CaTe (space group P63/mmc) by HISS → theoretical energy gap 2.82 eV; vs measured: CaTe (Fm-3m): optical gap = 4.1 eV
ordered Cd0.25Hg0.75S (space group P-43m) by r2SCAN → theoretical energy gap 0.21 eV
Ca3Sc2O6 (space group I4/mmm), on the lattice of Ca3Al2O6 by DD-RSH-CAM → theoretical energy gap 6.13 eV
Hf2Mo2C3 (space group I4/mmm) by HSE06 → theoretical energy gap 0.00 eV
AsCl2Br (space group P1) by HSE06+D3(BJ) → theoretical energy gap 3.67 eV
CaMgZn2In (space group I-4m2), on the lattice of CaMgZn2Al by HSE03 → theoretical energy gap 0.00 eV
RbIrSe2 (space group R-3m) by HSE06 → theoretical energy gap 1.94 eV
SrCaNI (space group P-6m2) by HSE06 → theoretical energy gap 3.03 eV
ZrGeO4 (space group Cmmm), -1.5% uniaxial strain along [100] by HSE06 → theoretical energy gap 3.15 eV
chalcopyrite-type ZnSiP2, at 2.5 GPa by PBE0 → theoretical energy gap 2.59 eV; vs measured: ZnSiP2 (chalcopyrite, I-42d) at ambient pressure: band gap = 2.07 eV
MgTi5 (space group P-6m2) by HSEsol → theoretical energy gap 0.00 eV
ordered Mg0.5Hg0.25Zn0.25Te (space group P3m1) by DD-PBE0 → theoretical energy gap 1.46 eV